Q: What does hybrid DFT (HSE06) give for magnesium selenate [Cmcm]?
A: The calculated band gap is 5.34 eV.

Q: What does DFT (r2SCAN) give for Rb2Co2PdS4 [C2/m]?
A: The calculated band gap is 0.88 eV.

Task: estimate the DFT (r2SCAN) result for ordered NbW0.75Mo0.25 [Pmmm].
Answer: calculated band gap 0.00 eV

When BiSBr (Pnma) is measured, the band gap is 1.88 eV (SbSI type).
Task: estimate the hybrid DFT (HSE06) result for demicheleite-(Br) (BiSBr) [Pnma].
Answer: calculated band gap 2.67 eV

Task: estimate the GW (G₀W₀@r2SCAN) result for cobalt(III) phosphate [Pnma].
Answer: calculated band gap 1.97 eV

Task: estimate the hybrid DFT (HSE06) result for Y2CI2 [P-3m1].
Answer: calculated band gap 1.15 eV

Task: estimate the DFT (r2SCAN) result for Zr6Os7Ga16 [Fm-3m].
Answer: calculated band gap 0.00 eV

Q: What does hybrid DFT (HSE06) give for Yb(H2SO4)2(HSO4)2 [P-1]?
A: The calculated band gap is 3.01 eV.

Task: estimate the hybrid DFT (HSE06) result for Sr2AsN2 [C2/m].
Answer: calculated band gap 0.82 eV

Task: estimate the hybrid DFT (HSE06) result for TiVS2 [Pmma].
Answer: calculated band gap 0.73 eV

Q: What does DFT (r2SCAN) give for K2PmPuO6 [Fm-3m] (remark: 4f levels left out)?
A: The calculated band gap is 2.18 eV.

Q: What does r2SCAN+rVV10 give for Nb3SeI6Cl [P3m1]?
A: The calculated band gap is 0.64 eV.

Task: estimate the hybrid DFT (HSE06) result for zinc tetraphosphide [P21/c].
Answer: calculated band gap 0.69 eV

Task: estimate the hybrid DFT (HSE06) result for Pb2BiSbO8 [Cmmm].
Answer: calculated band gap 0.94 eV

Q: What does hybrid DFT (HSE06) give for La3PN5 [I4/mcm]?
A: The calculated band gap is 0.00 eV.

Task: estimate the DFT (r2SCAN) result for Ag8Ge [I4/mmm].
Answer: calculated band gap 0.00 eV

Task: estimate the hybrid DFT (HSE06) result for Ba3Ir4Zn4 [I-43m].
Answer: calculated band gap 0.00 eV

Task: estimate the hybrid DFT (HSE06) result for Li2RhCl6 [P21/c].
Answer: calculated band gap 1.49 eV

Task: estimate the hybrid DFT (HSE06) result for C24H24N6O8S2Zn [P-1].
Answer: calculated band gap 2.73 eV

Task: estimate the r2SCAN+rVV10 result for C15H13ClN2O2 [P-1].
Answer: calculated band gap 2.68 eV

Task: estimate the hybrid DFT (HSE06) result for Ba3Fe2Ge4O14 [C2].
Answer: calculated band gap 3.71 eV

Q: What does hybrid DFT (HSE06) give for Rb2KMnO4 [Imm2]?
A: The calculated band gap is 3.60 eV.

Q: What does hybrid DFT (HSE06) give for PtInS [Pmn21]?
A: The calculated band gap is 0.00 eV.

Task: estimate the hybrid DFT (HSE06) result for AgCuF4 [P21/c].
Answer: calculated band gap 2.16 eV

Task: estimate the hybrid DFT (HSE06) result for In4Se3S2 [C2/m].
Answer: calculated band gap 0.00 eV

Q: What does hybrid DFT (HSE06) give for Bi6AmO12 [R-3]?
A: The calculated band gap is 0.96 eV.

Q: What does hybrid DFT (HSE06) give for CaMnIn2Cl6 [R-3]?
A: The calculated band gap is 4.39 eV.

Q: What does hybrid DFT (HSE06) give for RbRhUS3 [Cmcm]?
A: The calculated band gap is 0.00 eV.

Q: What does DFT (r2SCAN) give for Cr2Mn3C2 [C2/c]?
A: The calculated band gap is 0.00 eV.

As measured, AgCrSe2 (R3m) has a band gap of 0.5 eV (ordered layered phase, single crystal, optical conductivity from reflectivity).
Q: What does hybrid DFT (HSE06) give for silver chromium diselenide [R3m]?
A: The calculated band gap is 1.25 eV.

Q: What does DFT (r2SCAN) give for ErMg2 [P63/mmc] (remark: 4f levels left out)?
A: The calculated band gap is 0.00 eV.

Task: estimate the hybrid DFT (HSE06) result for Fe2Pd7Pt2 [P-1].
Answer: calculated band gap 0.00 eV